DFT results

crystal, symmetry, case, functional, result, lab value
Sc2InN3, P-3m1, -, GW (G0W0 from r²SCAN), calculated smallest direct gap 3.357 eV, -
cesium niobate, P4mm, -, HSE, calculated smallest direct gap 3.986 eV, -
GaIn2Na3O6, P-31m, [0001] axis strained uniaxially by -1%, GGA-PBEsol, calculated smallest direct gap 2.280 eV, -
Zn6S5Te, P3m1, -, PBEsol+U, calculated smallest direct gap 0.170 eV, -
KNa2O3PS, Cm, -, DD-RSH-CAM, calculated smallest direct gap 7.720 eV, -
AlLuO6Y2, R-3, +1% (10-10) biaxial strain, r²SCAN0+SOC, calculated smallest direct gap 7.009 eV, -
wurtzite boron nitride, -, -, HSE, calculated smallest direct gap 9.927 eV, "BN (hexagonal layered, P63/mmc): smallest direct gap 6.36 eV (film, 300 K, photocurrent excitation spectroscopy)"
La2S2Se, Immm, -, HSE, calculated smallest direct gap 3.115 eV, -
SbGa3N3As, Cm, -, HSE, calculated smallest direct gap 0.798 eV, -
Ca2MgSe3, P-3m1, lattice parameters set to Ca2MgS3 values, LDA, calculated smallest direct gap 2.896 eV, -
AlIn3N4, P-43m, +2% (001) biaxial strain, HSE, calculated smallest direct gap 1.412 eV, -
NaLaAuP, F-43m, -, HSE, calculated smallest direct gap 0.985 eV, -
O2RbSc, P63/mmc, [1-100] axis strained uniaxially by -1%, HSE, "calculated smallest direct gap 5.533 eV; energy relative to the unstrained cell 0.940 meV/atom; uniaxial stress, positive in tension -2.068 GPa", -
AuCa2P, Fm-3m, lattice parameters set to Ba2AuP values, r²SCAN+D3(BJ), calculated smallest direct gap 0.513 eV, -
Mg3S4Se2Zn3, P4mm, -, GW (G0W0 from HSE06), calculated smallest direct gap 2.252 eV, -
Br8HfTh, I-4m2, lattice parameters set to HfThCl8 values, EV93, calculated smallest direct gap 2.894 eV, -
Al4As3P, P-4m2, "(001) in-plane biaxial strain of +3%, no out-of-plane cell relaxation", LDA, calculated smallest direct gap 1.325 eV, -
Pb3ZrTi2O9, P4mm, -, LDA, calculated smallest direct gap 2.650 eV, -
Na2ThPbSeS3, Pm, -, HSE, calculated smallest direct gap 2.597 eV; hole mass (harmonic mean over directions) 0.743 m_e; shear modulus (Hill average) 21.87 GPa; Young's modulus (Hill average) 55.07 GPa; Poisson's ratio (Hill average) 0.259; longitudinal speed of sound in a polycrystal 3.566 km/s, -
In2Ga5AlAs8, P3m1, -, HSE, calculated smallest direct gap 0.737 eV; hole mass (harmonic mean over directions) 0.204 m_e, -
MoO6Zn3, R-3, -, GGA-PBEsol, calculated smallest direct gap 1.887 eV, -
Ag2CaGeS4, I222, [100] axis strained uniaxially by +0.75%, HSE, calculated smallest direct gap 1.730 eV, -
BiIn2LaO6, Imm2, -, RS-DDH+SOC, calculated smallest direct gap 4.029 eV, -
InSSbSe2, P3m1, -, HSE06+D3(BJ), calculated smallest direct gap 0.721 eV, -